rhombohedral NiCu3 (No. 166) by LDA → net magnetic moment μ 0.0 Bohr magnetons per atom
CuRh2Se4 (Fd-3m), +1.6% biaxial strain in the (001) plane, other dimensions held by r2SCAN → DOS near E_F (about ±0.4 eV) 0.468 states/eV per atom, strain energy 6.506 meV atom⁻¹, ⟨σ_∥⟩ (tension positive) 3.282 GPa
trigonal ordered WS0.75Se1.25 (No. 156), (0001) plane strained biaxially by -2% by revTPSS → calculated E_g (direct) 1.275 eV
SnBrI, sheet by PBEsol (remark: doubtful) → conduction band minimum below the vacuum level 3.9 eV
tetragonal ScIrSi3 (No. 107) by MACE-MPA-0 (machine-learned potential) → V/N 16 Å3/atom
monoclinic Ga4ScAlN6 (No. 8), ε_[001] = -2.4%, uniaxial by r2SCAN → orientationally averaged effective hole mass (harmonic average) 0.706 m_0, strain energy 4.814 meV atom⁻¹, applied uniaxial stress (σ > 0 for tension) -5.408 GPa
cubic Sr2MnFeO6 (No. 225), at a pressure of 7.5 GPa by PBEsol → net magnetic moment μ 0.7 Bohr magnetons per atom
TiGeSi2N4O2 (P1), +2.4% uniaxial strain along [010] by PBEsol → calculated band-gap energy 2.6 eV
Ga2Te2S, sheet by PBEsol (remark: doubtful: it includes the strain energy of another functional's geometry) → formation energy -0.2 eV atom⁻¹
hexagonal NaInGeS4 (No. 173), at a pressure of 4 GPa by PBE → calculated band-gap energy 1.4 eV
paraelectric LiNbO3 by PBE → V/N 11 Å3/atom; vs measured: volume = 10.29 Å³/atom (diffraction)
hexagonal CaPb9Co2 (No. 191) by PBE → net magnetic moment μ 0.2 Bohr magnetons per atom